Simulation summary

Formula	Space group	System	measured	Functional	Remark	Result
rock-salt ZrN	-	-	volume 11.99 Å³/atom (diffraction)	DFT-PBEsol	-	volume 11.8 Å³ per atom
Mg5Hg2Se7	R3m	same cell size and shape as Cd5Hg2Se7	-	DFT-PBEsol	-	hole mass (harmonic mean over directions) 0.194 m_e
C2H6N10O2	P-1	biaxially strained by +2% in the (001) plane	-	TASK	doubtful	hole mass (harmonic mean over directions) 6.202 m_e
SrCaAu2Sn2	P-3m1	-	-	TPSS	-	density of states within about 0.2 eV of the Fermi level 0.345 states/eV per atom
ordered Cs0.5K0.5InO	Cm	-	-	optB88-vdW	-	mean electron effective mass 0.44 electron masses
MnRu2PdCo2	P4mm	same cell size and shape as MnFe2PdCo2	-	HSEsol	-	net magnetic moment 2.01 μB per atom
BaAg2Ge3	P6/mmm	-	-	DFT-PBEsol	-	bulk modulus 67 GPa
ordered CdS0.5Se0.5	-	isolated sheet	-	DFT (LDA)	doubtful	ionization potential 4.98 eV
Mo4AlGeC2	P-6m2	same cell size and shape as Nb4AlGeC2	-	DFT-PBEsol	-	elastic constant C33 247.0 GPa; elastic constant C44 80.11 GPa; Poisson's ratio (Hill average) 0.265; longitudinal speed of sound in a polycrystal 5.779 km/s; transverse speed of sound in a polycrystal 3.270 km/s; elastic Debye temperature 447.2 K
3R-NbS2	R3m	at 4 GPa	-	MN15-L	-	density of states within about 0.2 eV of the Fermi level 0.897 states/eV per atom; mean Fermi velocity 2.379 10⁵ m/s
InHfTi2N4	P2/m	-	-	DFT-PBEsol	-	volume 10.7 Å³ per atom
ordered ZnS0.125Se0.25Te0.625	Pmm2	-	-	Stillinger-Weber (force field)	-	bulk modulus 74 GPa
ordered GaSe0.75S0.25	Cm	under +2.25% shear between [010] and [100]	-	r²SCAN+D3(BJ)	-	mean distance to the nearest neighbour 2.405 Å; shortest distance from S to its first shell of neighbours 2.344 Å; longest distance from S to its first shell of neighbours 2.361 Å
MnFe7	I4/mmm	+5.4% shear strain between [100] and [001]	-	BEEF-vdW	-	density of states within about 0.2 eV of the Fermi level 0.864 states/eV per atom; spin polarisation near the Fermi level 37.22 %; largest spin moment on one atom 2.319 μB
pyrochlore In2Si2O7	-	at 15 GPa	-	DFT (r2SCAN)	-	hole mass (harmonic mean over directions) 1.557 m_e
NbCo4Pt	F-43m	biaxially strained by +3% in the (001) plane	-	DFT (LDA)	-	net magnetic moment 0.67 μB per atom